Computed values

At the r²SCAN level, Mn2Fe3Co6Ge [Immm] shows a ρ_calc of 8.439 g cm⁻³, an average nearest-neighbor distance ⟨dNN⟩ of 2.457 Å, a cell parameter a of 4.022 Å, a cell length b of 5.696 Å, a c-axis lattice parameter of 12.09 Å and a Mn–neighbour distance averaged over the 8 closest atoms of 2.467 Å.

At the HSE06 level, Ag4In4Te3Se5 [P1] shows a ρ_calc of 5.689 g cm⁻³, an average nearest-neighbor distance ⟨dNN⟩ of 2.661 Å, a cell parameter a of 7.256 Å, a cell length b of 7.544 Å, a c-axis lattice parameter of 8.897 Å and a Se–neighbour distance averaged over the 4 closest atoms of 2.656 Å.

According to r²SCAN, Zr2Nb9 [C2/m] has a ρ_calc of 8.163 g cm⁻³, an average nearest-neighbor distance ⟨dNN⟩ of 2.730 Å, a cell parameter a of 13.33 Å, a cell length b of 4.820 Å, a c-axis lattice parameter of 7.227 Å and a β angle of the conventional unit cell of 116.8 degrees.

At the r²SCAN level, La3YNi14 [R3m] shows a ρ_calc of 8.459 g cm⁻³, an average nearest-neighbor distance ⟨dNN⟩ of 2.539 Å, a cell parameter a of 4.985 Å, a c-axis lattice parameter of 36.32 Å, an Y–neighbour distance averaged over the 16 closest atoms of 3.032 Å and a La–neighbour distance averaged over the 16 closest atoms of 3.054 Å.

According to r²SCAN, HfZrV2C3N [P2/m] has a ρ_calc of 8.233 g cm⁻³, an average nearest-neighbor distance ⟨dNN⟩ of 2.160 Å, a cell parameter a of 5.453 Å, a cell length b of 3.147 Å, a c-axis lattice parameter of 10.08 Å and a β angle of the conventional unit cell of 100.4 degrees.

According to r²SCAN, NiRhCo8Pt [Cm] has a ρ_calc of 10.77 g cm⁻³, an average nearest-neighbor distance ⟨dNN⟩ of 2.471 Å, a cell parameter a of 12.96 Å, a cell length b of 3.603 Å, a c-axis lattice parameter of 5.661 Å and a β angle of the conventional unit cell of 105.0 degrees.

At the r²SCAN level, ZrMn6AlIn5 [P-6m2] shows a ρ_calc of 6.991 g cm⁻³, an average nearest-neighbor distance ⟨dNN⟩ of 2.781 Å, a cell parameter a of 5.505 Å, a c-axis lattice parameter of 9.250 Å and an In–neighbour distance averaged over the 6 closest atoms of 2.869 Å.

At the r²SCAN level, HfZr2Co [Cmc2_1] shows a ρ_calc of 8.902 g cm⁻³, an average nearest-neighbor distance ⟨dNN⟩ of 2.569 Å, a cell parameter a of 3.253 Å, a cell length b of 10.86 Å, a c-axis lattice parameter of 8.872 Å and a Zr–neighbour distance averaged over the 2 closest atoms of 2.601 Å.

According to PBEsol, Fe2Co3Sb4 [Cm] has a ρ_calc of 8.558 g cm⁻³, an average nearest-neighbor distance ⟨dNN⟩ of 2.487 Å, a cell parameter a of 13.19 Å, a cell length b of 3.440 Å, a c-axis lattice parameter of 9.304 Å and a β angle of the conventional unit cell of 134.5 degrees.

At the HSE06 level, GaAl7Sb2As6 [Pmm2] shows a ρ_calc of 4.042 g cm⁻³, an average nearest-neighbor distance ⟨dNN⟩ of 2.486 Å, a cell parameter a of 4.101 Å, a cell length b of 8.211 Å, a c-axis lattice parameter of 11.61 Å and an As–neighbour distance averaged over the 4 closest atoms of 2.486 Å.

According to r²SCAN, TiSe2O6 [P2_1/c] has a ρ_calc of 3.949 g cm⁻³, an average nearest-neighbor distance ⟨dNN⟩ of 1.730 Å, a cell parameter a of 4.771 Å, a cell length b of 8.340 Å, a c-axis lattice parameter of 6.819 Å and a β angle of the conventional unit cell of 110.7 degrees. As measured, it has a = 4.741, b = 8.255, c = 6.755 Å (crystal structure determination, on the paper's own axes).

At the r²SCAN level, ScGa2InO6 [C2/c] shows a ρ_calc of 5.411 g cm⁻³, an average nearest-neighbor distance ⟨dNN⟩ of 1.896 Å, a cell parameter a of 9.867 Å, a cell length b of 9.214 Å, a c-axis lattice parameter of 5.426 Å and a β angle of the conventional unit cell of 100.4 degrees.

At the r²SCAN level, Cu2CdGeS4 [I-42m] shows a ρ_calc of 4.620 g cm⁻³, an average nearest-neighbor distance ⟨dNN⟩ of 2.300 Å, a cell parameter a of 5.499 Å, a c-axis lattice parameter of 10.47 Å and a S–neighbour distance averaged over the 4 closest atoms of 2.350 Å. Experimentally, Cu2CdGeS4 (orthorhombic, Pmn21) has a density of 4.6 g/cm³ (calculated from X-ray cell).

At the r²SCAN level, BaCaPb2Sn4O12 [P4/mmm] shows a ρ_calc of 7.689 g cm⁻³, an average nearest-neighbor distance ⟨dNN⟩ of 2.207 Å, a cell parameter a of 5.773 Å, a c-axis lattice parameter of 8.156 Å, a Ba–neighbour distance averaged over the 12 closest atoms of 2.890 Å and a Ca–neighbour distance averaged over the 12 closest atoms of 2.861 Å.

According to r²SCAN, La3AgAu [Cmcm] has a ρ_calc of 8.229 g cm⁻³, an average nearest-neighbor distance ⟨dNN⟩ of 3.225 Å, a cell parameter a of 5.400 Å, a cell length b of 20.04 Å, a c-axis lattice parameter of 5.383 Å and an Au–neighbour distance averaged over the 8 closest atoms of 3.274 Å.

At the HSE06 level, AlGa3Sb2As2 [Amm2] shows a ρ_calc of 4.788 g cm⁻³, an average nearest-neighbor distance ⟨dNN⟩ of 2.516 Å, a cell parameter a of 4.184 Å, a cell length b of 10.01 Å, a c-axis lattice parameter of 10.42 Å and an Al–neighbour distance averaged over the 4 closest atoms of 2.551 Å.